First-principles data

Ga2In2LiAs3Se2 (I-4m2, #119) by r²SCAN+rVV10 => formation energy from the elements -0.64 eV atom⁻¹
Ce16Cu2Zr3O40 (P-4) by r²SCAN => density ρ 6.94 g/cm^3, ΔE vs. competing phases 51 meV/atom, atomization energy per atom 6.79 eV atom⁻¹
Nb3CsO8 (Pmmn, #59) by HSE => total magnetic moment per atom 0.00 Bohr magnetons per atom
In2GeI8 (C2/m) by HSE => calculated minimum direct energy gap 2.52 eV
copper silver selenide (AgCuSe) (Cmcm, #63), (100) face by r²SCAN => surface energy per unit area 0.27 J/m2
beta-hafnium nitride iodide by r²SCAN => K0 38 GPa
Si5O25As6 (R-3, #148) by DFT-LDA => volume per atom 12.8 Å3/atom
Mo3Hg2I7Cl (P-1, #2) by HSE => calculated minimum direct energy gap 2.28 eV
LaWN3 (Pna21) by HSE => calculated band gap Eg 1.78 eV; vs experiment: LaWN3 (R3c): band gap = 1.2 eV (powder)
K4SnO (F-43m) by r²SCAN (remark: the magnetic order is undecided) => total magnetic moment per atom 0.08 Bohr magnetons per atom
Ga6Ba4O13 (I-43m, #217) by HSE => calculated band gap Eg 4.00 eV
W2Ta14Sb (I4/mmm, #139) by r²SCAN+rVV10 => volume per atom 17.7 Å3/atom
Sn6HgIr5 (P-3m1, #164) by r²SCAN => K0 133 GPa
RhRuY2 (Fm-3m, #225) by r²SCAN => total magnetic moment per atom 0.00 Bohr magnetons per atom
Nb5ZnS12 (P2/c, #13) by r²SCAN+rVV10 => total magnetic moment per atom 0.00 Bohr magnetons per atom
ZnBa3O4 (Cmm2, #35) by r²SCAN => ΔE vs. competing phases 97 meV/atom
Cu2MgGeSe4 (Pmn21) by r²SCAN+rVV10 => formation energy from the elements -0.56 eV atom⁻¹
Zr3Ta2Ga3C (Cmcm), (001) surface by r²SCAN => surface energy per unit area 1.80 J/m2
GaMnGe (P4/nmm, #129) by r²SCAN => rigidity modulus 44 GPa, Young's modulus (Y) 110 GPa
ReW7InSr23N32 (Cm, #8) by r²SCANh => calculated band gap including spin-orbit coupling 2.43 eV, density ρ 5.46 g/cm^3, ΔE vs. competing phases 56 meV/atom
La2Th3Ge3C (P63/mcm), (0001) surface by r²SCAN => surface energy per unit area 1.10 J/m2
RuNi2Ta (P4/mmm, #123) by GGA-PBEsol => calculated band gap Eg 0.00 eV
Th2CsAs2P (P63mc, #186), (0001) face by r²SCAN+rVV10 => surface energy per unit area 0.52 J/m2
phosphorus trioxide (P2O3) (P21, #4) by HSE => calculated minimum direct energy gap 1.87 eV
Mo3C2 (Pnma) by r²SCAN => K0 330 GPa
Mo26Sb (Im-3m, #229) by DFT-LDA => density ρ 10.59 g/cm^3, ΔE vs. competing phases 19 meV/atom, DOS at the Fermi level 0.59 per eV per atom
Pt2In2O7 (Fd-3m) by r²SCAN => formation energy from the elements -1.29 eV atom⁻¹
TaGaTe (P4/nmm, #129) by r²SCAN => density ρ 9.60 g/cm^3, ΔE vs. competing phases 169 meV/atom, atomization energy per atom 4.60 eV atom⁻¹, DOS at the Fermi level 0.36 per eV per atom
Al4Sr2PoTe7 (C2, #5) by r²SCAN+rVV10 => density ρ 4.91 g/cm^3, ΔE vs. competing phases 15 meV/atom, atomization energy per atom 3.71 eV atom⁻¹
In3Cd15Zr36N19 (P3m1, #156) by r²SCAN => rigidity modulus 76 GPa, Young's modulus (Y) 190 GPa
molybdenum diselenide (MoSe2) (P-6m2, #187) by HSE06+D3 => volume per atom 20.7 Å3/atom
PtTe5 (P2/m, #10), (001) face by r²SCAN+rVV10 => work function φ 4.47 eV